GGA-PBEsol run on argutite (GeO₂), biaxially strained by -0.75% in the (001) plane finished: transverse sound velocity vt of the polycrystalline aggregate = 4.646 km/s, θD^el = 730.6 K; vs experimental value: unstrained GeO2 (rutile, P42/mnm): transverse speed of sound = 4.902 km/s (293 K, Hill average of single-crystal elastic constants, ultrasonic pulse), Debye temperature = 773.3 K (293 K, from elastic constants, Hill average of single-crystal elastic constants, ultrasonic pulse)
PET-MAD-S 1.6 (machine-learned potential) run on Nb4Si2CN (P-3m1) (remark: without LO-TO splitting) finished: highest-frequency Γ mode without LO–TO splitting = 562 cm-1
GGA-PBEsol run on Al (Fm-3m), at 10 GPa finished: density of electronic states g(E) within roughly 0.2 eV on either side of the Fermi level = 0.351 states/eV per atom, mean carrier speed at the Fermi energy = 14.78 10⁵ m/s, shear modulus (VRH average) = 54.66 GPa, E_VRH = 143.1 GPa, single-crystal elastic constant C11 = 184.4 GPa, single-crystal elastic constant C12 = 94.96 GPa; vs experimental value: Al (Fm-3m) at ambient pressure: shear modulus = 26.2 GPa (high purity, annealed), Young's modulus = 70 GPa (thin rod); Al (cubic, Fm-3m) at ambient pressure: C12 = 61.3 GPa (single crystal, 298 K); Al (fcc, Fm-3m) at ambient pressure: C11 = 107 GPa (single crystal)
GGA-PBE run on TiPdSi (P4/nmm) finished: calculated band-gap energy = 0.0 eV
PET-OMat-S (machine-learned potential) run on Zr₂CB (P3̄m1) finished: incompressibility = 186 GPa
revPBE+D3 run on fluorite-type SrCl2 (Fm-3m) finished: atomic volume = 29 Å³ per atom; vs experimental value: volume = 28.23 Å³/atom (diffraction)
GGA-PBEsol run on rock-salt BaSe, under 1.5 GPa (remark: doubtful) finished: mean linear expansion coefficient α at 300 K = 11.47 ×10⁻⁶ K⁻¹
DFT-LDA run on Ga3N2Sb (I-4m2) finished: density of electronic states g(E) within roughly 0.2 eV on either side of the Fermi level = 0.378 states/eV per atom
GGA-PBEsol run on fluorite-type NbH₂ (Fm3̄m), uniaxial strain ∥ [001]: -1.2% (remark: without LO-TO splitting) finished: highest-frequency Γ mode without LO–TO splitting = 1306 cm-1
GGA-PBEsol run on ordered PbSe₀.₇₅S₀.₂₅ (Pm3̄m) finished: atomic volume = 28 Å³ per atom
GGA-PBEsol run on B1 BeO finished: crystal density = 3.499 g/cm^3, mean nearest-neighbor separation = 1.811 Å, lattice parameter a = 3.621 Å, shortest interatomic distance involving Be = 1.811 Å; vs experimental value: BeO (alpha, hexagonal, P63mc): density = 3 g/cm³
GGA-PBEsol run on TaNbSi (P3m1) finished: atomic volume = 17 Å³ per atom
GGA-PBE run on CaMgGe₂O₆ (R3̄) (remark: doubtful) finished: directionally averaged hole effective mass (harmonic mean) = 8.082 m0
r²SCAN run on rock-salt HfN (Fm-3m), +2% uniaxial strain along [001] finished: ab-plane ρ × λ = 6.529 10⁻¹⁶ Ω m², bulk resistivity × MFP, c direction = 6.952 10⁻¹⁶ Ω m², strain energy per atom = 7.459 meV atom⁻¹, applied uniaxial stress (σ > 0 for tension) = 10.11 GPa
WC run on half-Heusler LiZnP finished: atomic volume = 16 Å³ per atom; vs experimental value: volume = 16.08 Å³/atom (diffraction)
GGA-PBEsol run on LaRuSi₃ (I4mm) finished: formation energy per atom = -0.8 eV atom⁻¹
DFT-LDA run on B1 SrTe, (110) biaxial strain, ε∥ = +2.4%, ε⊥ = 0 finished: directionally averaged hole effective mass (harmonic mean) = 0.316 m0, strain energy per atom = 11.40 meV atom⁻¹, average of the two in-plane principal stresses (tension taken as positive) = 2.051 GPa
PET-OMat-S (machine-learned potential) run on B₂AsBi (P4̄m2) finished: formation energy per atom = 0.5 eV atom⁻¹
PBE+D3(BJ) run on 2H-SnS₂ (P3̄m1), biaxially strained by +1% in the (0001) plane finished: lowest optical phonon frequency at Γ (imaginary shown as negative) = 197.2 cm-1
GGA-PBEsol run on AlBP₂ (R3m) finished: lowest optical phonon frequency at Γ (imaginary shown as negative) = 128.5 cm-1, orientation-averaged phonon thermal conductivity at 300 K = 60.92 W/(m·K), κL (⊥ c, 300 K) = 61.76 W/(m·K), c-axis κ_lat at 300 K = 59.24 W/(m·K), direction-averaged lattice contribution to the thermal conductivity at 300 K with every element isotopically pure = 61.78 W/(m·K)
GGA-PBE run on alpha-GeTe, biaxially strained by -2% in the (0001) plane finished: lowest optical phonon frequency at Γ (imaginary shown as negative) = 107.3 cm-1
r²SCAN run on marcasite RuP₂ finished: atomic volume = 15 Å³ per atom; vs experimental value: volume = 14.42 Å³/atom (diffraction)
GGA-PBEsol run on CaC2-type BaO₂, biaxially strained by -1.2% in the (001) plane (remark: without LO-TO splitting) finished: highest-frequency Γ mode without LO–TO splitting = 917 cm-1; vs experimental value: unstrained BaO2 (I4/mmm): highest zone-centre phonon = 843 cm⁻¹ (powder, Raman)
r²SCAN run on Rb (Im-3m), at 8 GPa finished: atomic volume = 43 Å³ per atom; vs experimental value: Rb (Im-3m) at ambient pressure: volume = 88.70 Å³/atom (90 K, diffraction)